Simulation summary

BaAuInO4 in C2/c by DFT (r2SCAN) => density 7.57 g/cm³, energy above competing phases 86 meV/atom, cohesive energy 4.35 eV/atom
Ta5B3 in I4/mcm by DFT (r2SCAN) => largest atomic moment 0.15 μB, magnetisation 0.00 T, size of the spin polarisation at Fermi level 0.00 %, lead of parallel spins over the best other order -5 meV per magnetic atom
Zr2SiO6 in P-1 by DFT (r2SCAN) => formation energy -3.49 eV/atom
CaY2Te4 in P2/m by r2SCAN+rVV10 => shear modulus 25 GPa, Young's modulus 60 GPa
SrScCoRuAg in P1 by DFT (r2SCAN) => density 6.18 g/cm³, energy above competing phases 58 meV/atom, cohesive energy 4.22 eV/atom, states at Fermi level 0.70 per eV per atom
BPS4 in P-42c by rev-vdW-DF2 => volume 21.0 Å³/atom; vs observed: BPS4 (I222): volume = 22.15 Å³/atom (diffraction)
CuNbO4 in P21/c by DFT (r2SCAN) => net magnetic moment 0.00 μB/atom
Be2CON2 in R-3m by r2SCAN+rVV10 => formation energy -1.39 eV/atom